Calculated properties

| compound | space group | case | theory | result | expt. |
|---|---|---|---|---|---|
| tetragonal La₂Zn₂AsSbO₂ | P4mm | biaxially strained by +2.4% in the (001) plane | HSE | length of lattice vector a 4.261 Å; lattice parameter c 9.178 Å; ρ 6.351 g cm⁻³; average distance from each atom to its closest neighbor 2.523 Å; d_min(Sb–first shell) 2.728 Å; longest center-to-vertex distance in the Sb coordination polyhedron 2.728 Å | - |
| cubic MgZrRhZn | F-43m | - | r²SCAN | length of lattice vector a 6.458 Å; ρ 6.998 g cm⁻³; average distance from each atom to its closest neighbor 2.797 Å | - |
| rhombohedral ordered Mg₀.₂Zn₀.₈S₀.₈Se₀.₂ | R3m | - | r²SCAN | length of lattice vector a 3.885 Å; lattice parameter c 47.74 Å; ρ 3.936 g cm⁻³; average distance from each atom to its closest neighbor 2.357 Å; d_min(Zn–first shell) 2.332 Å; longest center-to-vertex distance in the Zn coordination polyhedron 2.448 Å | - |
| La3GaO | Pm-3m | - | GGA-PBEsol | length of lattice vector a 4.939 Å; ρ 6.925 g cm⁻³; average distance from each atom to its closest neighbor 2.674 Å; average bond length from Ga to its 12 closest atoms 3.492 Å | - |
| stannite-type Cu₂HgSnSe₄ | - | - | r²SCAN | length of lattice vector a 5.864 Å; lattice parameter c 11.48 Å; ρ 6.411 g cm⁻³; average distance from each atom to its closest neighbor 2.473 Å; d_min(Hg–first shell) 2.685 Å; longest center-to-vertex distance in the Hg coordination polyhedron 2.685 Å | a = 5.818 Å (tetragonal), density 6.514 g/cm³ (tetragonal, calculated from lattice parameters, X-ray) |
| monoclinic ordered Cd₀.₅Hg₀.₅S | C2 | - | r²SCAN | length of lattice vector a 20.32 Å; b 4.077 Å; lattice parameter c 7.045 Å; ρ 6.862 g cm⁻³; average distance from each atom to its closest neighbor 2.441 Å; lattice angle β of the conventional cell 110.2 deg | - |
| trigonal MgCd₃Hg₂S₆ | P3m1 | -0.8% [11-20] uniaxial strain | HSE | length of lattice vector a 4.158 Å; lattice parameter c 20.26 Å; ρ 5.259 g cm⁻³; average distance from each atom to its closest neighbor 2.525 Å; d_min(Mg–first shell) 2.454 Å; longest center-to-vertex distance in the Mg coordination polyhedron 2.498 Å | - |
| OsO2 | P42/mnm | - | r²SCAN | length of lattice vector a 4.466 Å; lattice parameter c 3.193 Å; ρ 11.59 g cm⁻³; average distance from each atom to its closest neighbor 1.946 Å; d_min(Os–first shell) 1.946 Å; longest center-to-vertex distance in the Os coordination polyhedron 2.005 Å | a = 4.51, c = 3.19 Å (tetragonal), density 11.4 g/cm³ (rutile) |
| tetragonal TaNO | I4₁md | biaxially strained by -0.75% in the (001) plane | r²SCAN | length of lattice vector a 3.878 Å; lattice parameter c 10.39 Å; ρ 8.967 g cm⁻³; average distance from each atom to its closest neighbor 1.951 Å; d_min(N–first shell) 1.949 Å; longest center-to-vertex distance in the N coordination polyhedron 2.045 Å | - |
| Ta2CoAl3 | R-3m | +0.5% uniaxial strain along [11-20] | r²SCAN | length of lattice vector a 5.063 Å; lattice parameter c 11.77 Å; ρ 9.534 g cm⁻³; average distance from each atom to its closest neighbor 2.590 Å; d_min(Co–first shell) 2.446 Å; longest center-to-vertex distance in the Co coordination polyhedron 2.449 Å | - |
| tetragonal Cs₅AgCl₄ | I4/mmm | -0.8% [001] uniaxial strain | HSE | length of lattice vector a 5.077 Å; lattice parameter c 35.60 Å; ρ 3.309 g cm⁻³; average distance from each atom to its closest neighbor 3.492 Å; d_min(Ag–first shell) 3.590 Å; longest center-to-vertex distance in the Ag coordination polyhedron 3.736 Å | - |
| cubic WGe | P2₁3 | -4.5% [111] uniaxial strain | GGA-PBEsol | length of lattice vector a 4.924 Å; ρ 14.30 g cm⁻³; average distance from each atom to its closest neighbor 2.481 Å; d_min(Ge–first shell) 2.423 Å; longest center-to-vertex distance in the Ge coordination polyhedron 3.132 Å; average transverse strain 1.369 % | - |
| monoclinic BiIn₂SbTe₆ | Pm | - | r2SCAN+D3(BJ) | length of lattice vector a 7.434 Å; b 4.300 Å; lattice parameter c 10.53 Å; ρ 6.740 g cm⁻³; average distance from each atom to its closest neighbor 2.964 Å; lattice angle β of the conventional cell 103.8 deg | - |
| trigonal PbCdSnS₃ | P3m1 | - | GGA-PBEsol | length of lattice vector a 4.031 Å; lattice parameter c 9.798 Å; ρ 6.438 g cm⁻³; average distance from each atom to its closest neighbor 2.809 Å | - |
| calcite-type ZnCO₃ | - | biaxially strained by -3% in the (11-20) plane | r²SCAN | length of lattice vector a 4.576 Å; lattice parameter c 14.51 Å; ρ 4.625 g cm⁻³; average distance from each atom to its closest neighbor 1.431 Å; d_min(C–first shell) 1.281 Å; longest center-to-vertex distance in the C coordination polyhedron 1.282 Å | unstrained ZnCO3 (R-3c): a = 4.646, c = 15.002 Å (single crystal, single-crystal X-ray diffraction); unstrained ZnCO3 (smithsonite, R-3c): density 4.43 g/cm³ (X-ray density) |
| Ca2ZnNi2 | Immm | +0.8% biaxial strain in the (100) plane | r²SCAN | length of lattice vector a 4.098 Å; b 5.283 Å; lattice parameter c 8.814 Å; ρ 4.576 g cm⁻³; average distance from each atom to its closest neighbor 2.664 Å; d_min(Zn–first shell) 2.457 Å | - |